Simulation summary

* TlNaTiF6 (space group F-43m), on the lattice of KNaTiF6: r2SCANh calculated direct band gap 4.680 eV
* monoclinic BaO6SrTi2 (space group Pm, no. 6): HSEsol calculated direct band gap 3.811 eV; vs measured: BaO6SrTi2 (alloy, Pm-3m): smallest direct gap = 3.96 eV (film, optical transmittance)